{"formula": "cubic Ni2GaO4", "sg": "Fd-3m, no. 227", "xc": "r²SCAN", "volume [Å³ per atom]": 9.8}
{"formula": "monoclinic FeAlTiO5", "sg": "C2/m, no. 12", "xc": "r²SCAN+U", "volume [Å³ per atom]": 10.9}
{"formula": "monoclinic Ba2V3O9", "sg": "P21, no. 4", "xc": "r²SCAN+U", "volume [Å³ per atom]": 14.9, "lab value": "volume = 14.70 Å³/atom (diffraction)"}
{"formula": "tetragonal CaGa2GeN4", "sg": "I-42m, no. 121", "xc": "r²SCAN", "volume [Å³ per atom]": 12.5}
{"formula": "chalcopyrite CuGaS2", "sg": "I-42d", "xc": "r²SCAN+rVV10", "volume [Å³ per atom]": 18.4, "lab value": "volume = 18.75 Å³/atom (diffraction)"}
{"formula": "tetragonal Mg2Tc", "sg": "P4/nmm, no. 129", "xc": "r²SCAN", "volume [Å³ per atom]": 18.5}
{"formula": "Y2Mg2Ti", "sg": "I4/mmm", "xc": "GGA-PBEsol", "volume [Å³ per atom]": 24.5}
{"formula": "tetragonal dinickel boride (Ni2B)", "sg": "I4/mcm, no. 140", "xc": "r²SCAN", "volume [Å³ per atom]": 8.5, "lab value": "volume = 8.82 Å³/atom (diffraction)"}
{"formula": "V3W2", "sg": "C2/m", "case": "no spin", "xc": "r²SCAN", "volume [Å³ per atom]": 14.3}
{"formula": "As2Te2S", "sg": "R-3m", "xc": "r²SCAN+rVV10", "volume [Å³ per atom]": 25.6}
{"formula": "RbCoH3", "sg": "P63/mmc", "xc": "r²SCAN", "volume [Å³ per atom]": 13.7}
{"formula": "B19 TiPd", "sg": "Pmma", "xc": "r²SCAN", "volume [Å³ per atom]": 15.5, "lab value": "TiPd (Pm-3m): volume = 16.08 Å³/atom (diffraction)"}